Computed values

copper cadmium tin sulfide in C2, No. 5 by evGW0@r²SCAN -> computed E_gap 0.50 eV; vs lab value: Cu2CdSnS4 (I-42m): band gap 1.38 eV
LaScAl2O6 in P-3m1, +1.5% uniaxial strain along [11-20], other dimensions held by HSE06 hybrid DFT -> computed E_gap 5.04 eV
Cu2ZnSiTe4 in P1 by PBE0 -> computed E_gap 1.60 eV; vs lab value: Cu2ZnSiTe4 (tetragonal, I-42m): band gap 1.47 eV
Au3NiSn3 in R-3 by HSE06 hybrid DFT -> computed E_gap 0.00 eV